Calculated properties

1. monoclinic TiO: PET-MAD-S 1.6 (machine-learned potential) mean atomic volume 10.6 A^3/atom [experiment: volume = 10.80 Å³/atom (diffraction)]